Simulation summary

Compound	Symmetry	System	Theory	Remark	Result	experiment
AgCu2Sn4	-	film with its surfaces parallel to the (10-11) planes, ~7 Å thick, indexed on the ordered crystal's axes, outermost Sn replaced by In	PBEsol	-	mean distance to the closest neighbouring atom 2.642 Å; thickness excluding van der Waals radii 5.649 Å; separation between a replacement atom and the closest atom in the rest of the thin film 2.690 Å	-
Pd3As	P1	neutral As-on-Pd antisite (14-fold site), 32-atom cell, Pd-rich	r2SCAN+rVV10	doubtful: it includes the strain energy of another functional's geometry	formation energy 2.9 eV	-
HfPo	P63/mmc	-	PBEsol	-	V/N 25 Å³/atom	volume = 23.95 Å³/atom (diffraction)
NiMo3Al2B4	Cm	-	SevenNet-l3i5 (machine-learned potential)	-	V/N 11 Å³/atom	-
CeTi2O6	P-31m	(11-20) face, 10.1 Å thin film	r2SCAN	-	E_vac − E_CBM 5.4 eV	-
Mg2HgZnSeS3	Cm	-	PBEsol	-	formation energy -0.9 eV per atom	-
YAuO2	P63/mmc	-	PBEsol	-	computed band-gap energy 2.6 eV	-
CoGaGe	F-43m	(110) face, 5.9 Å thin film	PBEsol	doubtful	density of electronic states g(E) within roughly 0.2 eV on either side of the Fermi level 0.875 states/eV per atom	-
Pb4STe3	P4/mmm	-	GFN1-xTB (tight binding)	-	V/N 29 Å³/atom	-
Ni6InSb	P-6m2	neutral In(Ni) center (site 1 of 2), pure-element reservoirs, 24-atom supercell	MACE-MPA-0 (machine-learned potential)	-	formation energy 1.0 eV	-
C15 TiCo2	-	Al(Co) center, on 1 of 16 sublattice sites	r2SCAN+rVV10	-	density of electronic states g(E) within roughly 0.4 eV on either side of the Fermi level 1.288 states/eV per atom	-
SrHfP2	R3m	(11-20) face, 9.6 Å thin film	r2SCAN	-	surface formation energy 1.0 J/m²	-
AcZn2PN4	I-42m	As(N) center, on 1 of 16 sublattice sites	r2SCAN+D3(BJ)-ATM	-	substitution energy 2.5 eV	-
RhGeO4	Cmmm	(100) surface, 12.6 Å film	PBEsol	-	density of electronic states g(E) within roughly 0.2 eV on either side of the Fermi level 0.542 states/eV per atom	-
Mg5ZnIn2	C2/m	neutral In-on-Mg antisite (next to 4 In, 6 Mg and 2 Zn), 32-atom cell	HSE12s	-	density of electronic states g(E) within roughly 0.4 eV on either side of the Fermi level 0.338 states/eV per atom	-
Ta5Sb4	I4/m	-	PET-MAD-S 1.6 (machine-learned potential)	-	V/N 21 Å³/atom	volume = 20.62 Å³/atom (293 K, diffraction)